monoclinic Sc$_2$O$_3$, -1.5% uniaxial strain parallel to [001]
functional: HSE06 hybrid DFT
theoretical band gap: 5.26 eV
experiment: unstrained Sc2O3 (cubic, Ia-3): band gap 6.0 eV

Zn$_2$Si$_2$PAs$_3$ (C2), +3% (001) biaxial strain, out-of-plane dimension fixed
functional: HSE06 hybrid DFT
theoretical band gap: 1.79 eV

Al$_4$PAs$_2$Sb (I$\bar{4}$)
functional: DFT-LDA
theoretical band gap: 0.97 eV

YRhPtPd (Pmmm)
functional: HSEsol+SOC
theoretical band gap: 0.00 eV

Sn2SSe3 (C2)
functional: DFT-LDA
remark: doubtful: it relaxed to a cell whose proportions differ from the given one's by over 8%
theoretical band gap: 1.08 eV

SrCaTi$_2$N$_4$ (P4mm)
functional: DFT-LDA
theoretical band gap: 0.60 eV

B5PAsSb3 (R3m), -1.5% biaxial strain in the (10-10) plane
functional: HSE06 hybrid DFT
theoretical band gap: 0.95 eV

In$_3$AlP$_4$ (R3m)
functional: optB88-vdW
theoretical band gap: 1.16 eV
experiment: In3AlP4 (alloy, P63mc): band gap 2.05 eV (nanostructure, 300 K, cathodoluminescence)

KAuO$_2$ (C2/m)
functional: GGA-PBEsol
theoretical band gap: 1.23 eV

Zr$_2$InAl (P4/mmm), (100) biaxial strain, ε = +1%
functional: HSE06 hybrid DFT
theoretical band gap: 0.00 eV

wurtzite CdSe (P63mc)
functional: WC
theoretical band gap: 0.45 eV
experiment: band gap 1.75 eV (wurtzite, 298 K)

NaLiBe2Sb2 (P-3m1), +1.2% uniaxial strain along [11-20]
functional: evGW0@r²SCAN
theoretical band gap: 1.60 eV

Sc3GaN4 (Cmmm)
functional: N12-SX
theoretical band gap: 1.57 eV

LaCu2Ge2 (I4/mmm)
functional: PBEsol+SOC
theoretical band gap: 0.00 eV

Ta$_3$Nb$_5$AlGaGe$_2$ (P1)
functional: HSE06 hybrid DFT
theoretical band gap: 0.00 eV

Na$_3$GaP$_2$O$_8$ (C2/m)
functional: DFT-LDA
theoretical band gap: 4.04 eV